HSE06 run on LiBrO4 in I-4 finished: computed minimum direct band gap = 6.34 eV, computed electronic band gap E_g with SOC included = 6.02 eV
r2SCAN0 run on monoclinic molybdenum dioxide in P2_1/c finished: volume per atom = 10.9 Å³ per atom; vs experiment: volume = 10.83 Å³/atom (diffraction)